Computed values

formula & space group & theory & V/N [Å³/atom] & observed \\
\hline
Ta$_3$CoB$_5$ & P$\bar{6}$2m, No. 189 & r²SCAN & 9.8 & - \\
Ti$_6$ZnAl & Fm$\bar{3}$m, No. 225 & r²SCAN & 16.4 & - \\
D023 hafnium trialuminide & I4/mmm, No. 139 & r²SCAN & 16.9 & - \\
Ti$_6$SnN$_3$ & P6$_3$/mmc, No. 194 & r²SCAN & 13.2 & - \\
Hf$_3$Ga & Pm$\bar{3}$m, No. 221 & r²SCAN & 19.8 & - \\
Ti$_4$Be$_2$O & Fd$\bar{3}$m, No. 227 & r²SCAN & 12.4 & - \\
Ta$_3$MoCo$_2$B$_4$ & Pmm2, No. 25 & r²SCAN & 10.7 & - \\
beta-diplatinum silicide & - & r²SCAN & 14.6 & Pt2Si (I4/mmm): volume 15.49 Å³/atom (diffraction) \\